Ni4Sb3Te2 (space group P-6m2, No. 187) / derived from a Pourbaix diagram (r2SCAN, with tabulated energies of ions and oxides) / maximum Pourbaix decomposition energy per Ni atom at pH 14 from −0.2 to 0.2 V: 0.12 eV
Ni5SbSe2 (space group I4/mmm, No. 139) / derived from a Pourbaix diagram (r2SCAN, with tabulated energies of ions and oxides) / maximum Pourbaix decomposition energy per Ni atom at pH 14 from −0.2 to 0.2 V: 0.17 eV
shandite-type Ni3Tl2S2 / derived from a Pourbaix diagram (r2SCAN, with tabulated energies of ions and oxides) / maximum Pourbaix decomposition energy per Ni atom at pH 14 from −0.2 to 0.2 V: 0.23 eV